CdHg4Se5 (I-4, #82) by HSE06 → volume 29.4 Å³/atom
Bi5As4Te (Immm) by PBEsol → volume 27.5 Å³/atom
TiVIr6 (P-6m2), at 10 GPa by r2SCAN → volume 13.6 Å³/atom
Al4CuRu (C2/m, #12) by BEEF-vdW → volume 14.3 Å³/atom
N4Rb2TiW (I-4, #82), -1% biaxial strain in the (001) plane by HSE06 → volume 18.5 Å³/atom
Li4CuBr5 (R3m) by PET-MAD-S 1.6 (machine-learned potential) → volume 24.2 Å³/atom
TiTe3 (P4/mmm), +1% biaxial strain in the (110) plane by SCAN+rVV10 → volume 28.6 Å³/atom
BiCd2GeP3Si (P1, #1) by r2SCAN → volume 24.4 Å³/atom
Na3P (Pm-3m, #221) by HSE06 → volume 41.1 Å³/atom; vs experimental value: Na3P (P63/mmc): volume = 23.32 Å³/atom (165 K, diffraction)
C5H8Te3 (C2/c, #15), at 4 GPa by HSE06+D3 → volume 12.0 Å³/atom
1T-TiSe2 (P-3m1), at 4 GPa, started as octahedral (1T) by GFN1-xTB (tight binding) → volume 18.3 Å³/atom; vs experimental value: TiSe2 (P-3m1) at ambient pressure: volume = 21.80 Å³/atom (diffraction)
GePtTi (P4/nmm, #129) by PBEsol → volume 18.2 Å³/atom